brizziite (NaSbO<sub>3</sub>) by r2SCAN, for its lowest face → surface energy γ 0.35 J/m², ionisation potential (IP) of the facet 5.64 eV
Cu2SiTe3 in Cc by r2SCAN's bands fitted to HSE06's (with spin-orbit coupling) → band gap used in the calculation (HSE06 with spin-orbit coupling) 0.68 eV
NbB3 in C2/c by r2SCAN → volumetric mass density 6.01 g/cm3, E<sub>compound</sub> − E<sub>competing</sub> phases 95 meV per atom, crystal binding energy relative to isolated atoms 6.74 eV/atom, DOS at E<sub>F</sub> 0.22 per eV per atom
Fe<sub>3</sub>Pd<sub>8</sub> in C2/m by r2SCAN → shear modulus 60 GPa, Young's modulus 163 GPa
B1 BaTe by HSE06 → highest Γ-point phonon frequency without LO–TO splitting (HSE06) 92 cm-1, maximum IR mode intensity calculated with HSE06 281 km/mol per formula unit, HSE06 total integrated infrared absorption intensity per unit volume 3.21 km/mol per Å³, HSE06-calculated ratio of the strongest infrared line's strength to the summed strength of all lines 100 %, position of the strongest IR peak (HSE06) 92 cm-1
ThRhCd<sub>2</sub> in Cmcm, (023) face by r2SCAN → surface energy 1.24 J/m²
In<sub>2</sub>AlP<sub>3</sub> in Cc by an optimally tuned hybrid with spin-orbit coupling → calculated electronic band gap 2.31 eV
Mn2V3O8 in C2/m by r2SCAN+rVV10 → formation energy -2.48 eV/atom
La<sub>3</sub>Ta<sub>2</sub>N<sub>6</sub> in I4/mmm, (101) face by r2SCAN → workfunction 2.45 eV
MgTeO4 in P2/c by HSE06 → optical dielectric constant 3.41, wavenumber of the lowest optical phonon at the Γ point 165 cm-1, highest Γ-point phonon frequency including LO–TO splitting 871 cm-1
Mn<sub>5</sub>C<sub>2</sub> in C2/c by r2SCAN → cell volume per atom 10.3 Å³ per atom [observed: volume 9.66 Å³/atom (298 K, diffraction)]
cubic perovskite BaSiO<sub>3</sub> by r2SCAN → conduction-band density of states effective mass 0.26 m₀, density of states effective mass of holes m<sub>dh</sub> 6.87 m₀, minimum interband spacing to the next-higher band over near-edge electron states 3.93 eV, m*<sub>e</sub> along the lightest axis 0.26 m₀, largest principal value of the conduction-band effective mass tensor 0.26 m₀, splitting between the spin-up and spin-down conduction band minima 0.00 eV
MoZn<sub>7</sub> in Fm-3m by r2SCAN → cell volume per atom 14.3 Å³ per atom
Ba3Fe2O5 in Immm, element: Fe by PBEsol+U+V (U and V by linear response) → maximum atomic moment m<sub>max</sub> within PBEsol+U+V 3.33 μB
TiPdGe in P-62m by r2SCAN → cell volume per atom 15.6 Å³ per atom [observed: volume 15.52 Å³/atom (293 K, diffraction)]
Sr<sub>6</sub>CdZr(BO<sub>3</sub>)<sub>6</sub> in R-3 by harmonic phonons in HSE06 (as a correction to r2SCAN's) → ⟨ω<sub>ph</sub>⟩ (HSE06) 464 cm-1, vibrational zero-point energy (ZPE) with the HSE06 hybrid functional 86.2 meV per atom, minimum phonon frequency over cell-doubling q-points from HSE06 (negative values denote imaginary frequencies) 55 cm-1, maximum phonon frequency (HSE06) 1397 cm-1, one-dimensional root-mean-square displacement of strontium at 0 K (HSE06) 0.043 Å, ⟨F⟩_Sr (HSE06) 105 N/m